Crystal, Symmetry, System, Method, Result, experiment
SnGe3Si, Imm2, -, DFT (LDA), E_form 0.06 eV atom⁻¹, -
trigonal Sn3Hf2S10, P-3m1, -, DD-r²SCANH+SOC, theoretical Eg (direct) 2.805 eV, -
monoclinic InBiS3, P2_1/m, -0.8% biaxial strain in the (010) plane, DFT (r2SCAN), theoretical E_gap 1.55 eV, "InBiS3 (Pnma): band gap 1.3 eV (film, 500 nm, optical absorption)"
tetragonal Zn6CuMn, P4/mmm, -, PBEsol+DMFT, highest long-lived on-site d-electron moment in the paramagnetic (PM) phase 2.778 Bohr magnetons; maximum instantaneous local moment of a d shell 3.039 Bohr magnetons, -